{"formula": "GaAlN2", "sg": "P3m1", "case": "under biaxial strain of -0.75% in the (11-20) plane", "xc": "HSE06@PBE", "theoretical E_gap [eV]": 4.1}
{"formula": "thallium indium disulfide-III", "sg": "P6_3/mmc", "xc": "LDA", "elastic stiffness c44 [GPa]": 28.25, "Poisson's ratio from the Hill-averaged bulk and shear moduli": 0.300, "polycrystalline longitudinal sound velocity [km s⁻¹]": 3.708, "polycrystalline shear wave velocity [km s⁻¹]": 1.981, "elastic Debye temperature θ_D [K]": 232.5}
{"formula": "Nb2O5 (niobium pentoxide)", "sg": "I4/mmm", "xc": "GGA-PBE", "mass per unit volume [g/cm3]": 3.294, "mean nearest-neighbour (NN) spacing [angstrom]": 1.918, "lattice parameter along the a axis [angstrom]": 5.270, "length of lattice vector c [angstrom]": 9.648, "average nearest-neighbor distance at the 5-coordinate Nb site [angstrom]": 1.926, "expt.": "Nb2O5 (phase not stated): density 4.47 g/cm³"}
{"formula": "MgCdZnO3", "sg": "Cm", "xc": "HSE03", "theoretical minimum direct band gap [eV]": 2.191}
{"formula": "rock salt scandium antimonide", "sg": "Fm-3m", "xc": "RPBE", "atomic volume [Å³ per atom]": 26, "expt.": "volume 24.87 Å³/atom (diffraction)"}
{"formula": "VSnS2Se2", "sg": "P3m1", "case": "under biaxial strain of +2.25% in the (0001) plane", "xc": "PBE+D3(BJ)", "strain along the (0001) plane normal [%]": -1.896}
{"formula": "BiTaS4", "sg": "P-6m2", "xc": "PET-OMAD-S (machine-learned potential)", "remark": "doubtful: it includes the strain energy of another functional's geometry", "formation energy from the elements [eV/atom]": -0.4}
{"formula": "Ru8CuAl7", "sg": "I4/mmm", "case": "+1.5% biaxial (001) strain at constant perpendicular cell length", "xc": "r²SCAN", "average DOS within approximately ±0.4 eV of the Fermi level [states/eV per atom]": 0.829, "average in-plane stress (σ_xx + σ_yy)/2 (tensile > 0) [GPa]": 7.028}
{"formula": "InGaPAs", "sg": "P3m1", "case": "uniaxial strain ε = -3% along [0001]", "xc": "HSE06@PBE", "theoretical E_gap [eV]": 0.8}
{"formula": "VNbCB", "sg": "R3m", "case": "uniaxial strain ε = +1% along [0001]", "xc": "PET-MAD-S 1.6 (machine-learned potential)", "atomic volume [Å³ per atom]": 11}
{"formula": "GeBiSbTe4", "sg": "I-4m2", "xc": "SevenNet-0 (machine-learned potential)", "formation energy from the elements [eV/atom]": -0.1}
{"formula": "double perovskite Cs2AgGaBr6", "sg": "Fm-3m", "xc": "LDA", "theoretical E_gap [eV]": 0.0}
{"formula": "CsCl-type CsBr", "sg": "Pm-3m", "case": "+2.4% biaxial strain in the (110) plane, other dimensions held", "xc": "GGA-PBEsol", "mean nearest-neighbour (NN) spacing [angstrom]": 3.707, "shortest center-to-vertex distance in the Br coordination polyhedron [angstrom]": 3.707, "maximum first-shell bond length around bromine [angstrom]": 3.766}
{"formula": "Li4H3O3Cl", "sg": "P21/m", "xc": "GGA-PBE", "remark": "doubtful", "average nearest-neighbor distance at the 7-coordinate Cl site [angstrom]": 2.528}
{"formula": "CuSnZn2O4", "sg": "C2/m", "case": "under biaxial strain of +1.5% in the (001) plane", "xc": "GGA-PBE", "atomic volume [Å³ per atom]": 14}
{"formula": "InGaAlP3", "sg": "P3m1", "case": "under biaxial strain of -1% in the (0001) plane", "xc": "GGA-PBE", "strain along the (0001) plane normal [%]": 0.498}